First-principles data

Al4CuW (space group I4/mmm) by EAM (force field) → elastic constant C11 66.02 GPa, elastic constant C12 74.50 GPa, elastic constant C13 67.32 GPa, elastic constant C33 156.8 GPa, elastic constant C44 26.56 GPa
HfBa6O8 (space group Fm-3m), at 2 GPa by GGA-PBEsol → lowest optical phonon at the zone centre (negative if imaginary) 22.79 cm⁻¹, mean electronic relative permittivity 4.005, long-wavelength refractive index (mean over directions) 2.001, birefringence (extraordinary less ordinary index) 0.000
CuPdPtHf (space group I-4m2), +1.6% (001) biaxial strain by r²SCAN → density of states within about 0.2 eV of the Fermi level 0.361 states/eV per atom, mean Fermi velocity 5.700 10⁵ m/s, mean in-plane stress, positive in tension 3.638 GPa
Al4TaZr (space group F-43m) by SCAN → formation energy -0.4 eV/atom
strontium orthostannate (Sr2SnO4) (space group Cmce), at 2.5 GPa by HSE → calculated band gap 4.9 eV [lab value: Sr2SnO4 (Cmce) at ambient pressure: optical gap 4.6 eV (roughly, at an unstated temperature, by optical absorption)]
alpha-titanium (space group P63/mmc), +2.4% (10-10) biaxial strain by LDA (VWN) → density of states within about 0.2 eV of the Fermi level 1.290 states/eV per atom, mean Fermi velocity 2.485 10⁵ m/s
NbIr3 (space group Pm-3m), +2% uniaxial strain along [110] by PET-MAD-S 1.6 (machine-learned potential) (remark: without LO-TO splitting) → highest zone-center phonon 172 cm-1
Zn3CaO4 (space group Amm2) by SevenNet-0 (machine-learned potential) → lowest optical phonon at the zone centre (negative if imaginary) 51.03 cm⁻¹
Ga2Ru (space group Fddd), at 3 GPa by r²SCAN → longest distance from Ru to its first shell of neighbours 2.723 Å, change in volume -1.608 %
ordered Ca0.2Sr0.8 (space group R-3m) by GGA-PBEsol → lowest optical phonon at the zone centre (negative if imaginary) 71.29 cm⁻¹
Nb2TaAsSb2 (space group Imm2) by PET-OMAD-S (machine-learned potential) → lowest optical phonon at the zone centre (negative if imaginary) 38.94 cm⁻¹
AsTe2 (space group C2/m), +1.5% shear strain between [001] and [010] by GGA-PBEsol → energy relative to the unstrained cell 0.089 meV/atom, shear stress 0.083 GPa
vulcanite copper monotelluride (space group Pmmn) by HSE12s (remark: doubtful) → density of states within about 0.2 eV of the Fermi level 0.284 states/eV per atom
V2TiS4Se2 (space group P-3m1), keeping the TiSn2S4Se2 lattice by HSE → calculated band gap 0.0 eV
WGe5C6 (space group C222), keeping the WSi5C6 lattice by HSE → calculated band gap 0.0 eV
GaInZrY (space group F-43m) by PBEsol+SOC → density of states within about 0.2 eV of the Fermi level 1.181 states/eV per atom
ordered BaSn0.5Ge0.5 (space group Amm2) by r²SCAN → lattice constant a 4.514 Å, lattice constant b 5.254 Å, lattice constant c 12.34 Å, density 5.287 g/cm³, mean distance to the nearest neighbour 3.193 Å, shortest distance from Ge to its first shell of neighbours 2.824 Å
Co2RuFeZr2Sc2 (space group I4mm), +2.4% (001) biaxial strain by HSE (remark: without LO-TO splitting) → highest zone-center phonon 316 cm-1
Zr2TiS3H3I3 (space group Cm) by r²SCAN+D3(BJ) → lowest optical phonon at the zone centre (negative if imaginary) 102.3 cm⁻¹
Rh2TaMg (space group I4/mmm) by PET-OMat-S (machine-learned potential) → formation energy -0.6 eV/atom
Mo4InGeC2 (space group P-6m2) by GGA-PBEsol → resistivity at 300 K 33 μΩ cm
ZrSi2 (space group Cmcm), -3% biaxial strain in the (001) plane, other dimensions held by r²SCAN (remark: without LO-TO splitting) → highest zone-center phonon 480 cm-1
SnRuNb6 (space group Pm-3) by optB88-vdW → formation energy -0.1 eV/atom
Ba4Se3Te (space group I4/mmm) by r²SCAN → lattice constant a 6.767 Å, lattice constant c 13.49 Å, density 4.911 g/cm³, mean distance to the nearest neighbour 3.332 Å
IrPTe (space group P213) by DFT-LDA → hole mass (harmonic mean over directions) 0.341 m_e
Cu2GeS2Se (space group Imm2), -1% (001) biaxial strain by r²SCAN → energy relative to the unstrained cell 1.152 meV/atom, mean in-plane stress, positive in tension -0.975 GPa
VNbHfN3 (space group P312) by HSE → density of states within about 0.4 eV of the Fermi level 0.219 states/eV per atom, spin polarisation near the Fermi level -67.70 %, largest spin moment on one atom 1.821 μB
SnSrSO6 (space group P312) by PBE0-1/3 → volume 13 Å³/atom
RhGeO4 (space group Cmmm) by GGA-PBEsol → bulk modulus 246 GPa
Na3Sr2CaAsSb2 (space group Amm2) by GGA-PBEsol → longitudinal speed of sound in a polycrystal 4.148 km/s, transverse speed of sound in a polycrystal 2.521 km/s, elastic Debye temperature 271.1 K
gallium(II) sulfide (GaS) (space group R-3m) by PBEsol+D3(BJ) → formation energy -0.8 eV/atom [lab value: GaS (P63/mmc): formation enthalpy -194.1 kJ/mol (298 K)]
PdHf (space group P21/m) by HSE12s → volume 19 Å³/atom